Calculated properties

PET-OMat-S (machine-learned potential) gives Cd3GeTe4 in Pm-3m, #221 a Voigt–Reuss–Hill shear modulus of 22.75 GPa, a Young's modulus (Voigt–Reuss–Hill average) of 58.80 GPa, a stiffness matrix element C11 of 86.97 GPa, a stiffness matrix element C12 of 27.40 GPa, a stiffness matrix element C44 of 18.97 GPa and a Poisson's ratio (Hill) of 0.293.
r2SCAN+rVV10 gives Sn2SrTe3 in P-3m1, #164 a CBM effective mass of 0.19 m₀.
PBEsol+D3 predicts that KSbCl4 in C2/m, #12 (remark: doubtful: it relaxed to a cell whose proportions differ from the given one's by over 8%) has a formation energy per atom of -1.6 eV/atom.
AM05 predicts that RuO2 in P4_2/mnm, #136 (under biaxial strain of -0.5% in the (110) plane) has a V/N of 10 A^3/atom. In the lab, unstrained RuO2 (P42/mnm) shows a volume of 10.46 Å³/atom (diffraction).